| Compound | Symmetry | System | Theory | Remark | Result | experiment |
|---|---|---|---|---|---|---|
| Rb3RhH6 | Fm-3m | - | PET-MAD-S 1.6 (machine-learned potential) | - | energy of formation -0.39 eV per atom | - |
| zircon-type LuVO4 | - | - | AM05 | - | hole mass (harmonic mean over directions) 5.491 m_e | - |
| Ir4Ni5 | I4/mmm | - | PET-OMat-S (machine-learned potential) | - | volume 12.9 Å³ per atom | - |
| IrGa | P2_1/c, No. 14 | - | r2SCAN | - | energy of formation -0.37 eV per atom | IrGa (Pm-3m): formation enthalpy = -86.6 kJ/mol (298 K, direct synthesis calorimetry) |
| FeGeOS | P4/nmm | - | r2SCAN+rVV10 | - | density 3.865 g/cm³; mean distance to the nearest neighbour 2.204 Å; lattice constant a 3.427 Å; lattice constant c 12.91 Å; mean distance from the Fe site to its first shell of neighbours 2.379 Å | - |
| HfWS2Te2 | P3m1 | - | LDA | doubtful: it includes the strain energy of another functional's geometry | energy of formation -0.70 eV per atom | - |
| In3Ga2As5 | C2 | -1.2% biaxial strain in the (100) plane | PET-OMat-S (machine-learned potential) | - | volume 26.8 Å³ per atom | - |
| TaSSe | - | sheet | PBEsol | - | lowest optical phonon at the zone centre (negative if imaginary) 161.1 cm⁻¹ | - |
| C10H8N2S | P-1, No. 2 | under 1.5 GPa pressure | r2SCAN+D3(BJ)-ATM | - | volume 9.2 Å³ per atom | C10H8N2S (P-1) at ambient pressure: volume = 10.49 Å³/atom (120 K, diffraction) |
| HfMnTe4 | P-3m1, No. 164 | - | HSE06 | - | computed band gap 0.00 eV | - |
| CuNi5Al2 | I4/mmm | - | PET-OMat-S (machine-learned potential) | - | volume 11.4 Å³ per atom | - |
| Ca3PSb | Pmmn, No. 59 | in the Sr3PSb lattice | HSE06 | - | computed band gap 1.44 eV | - |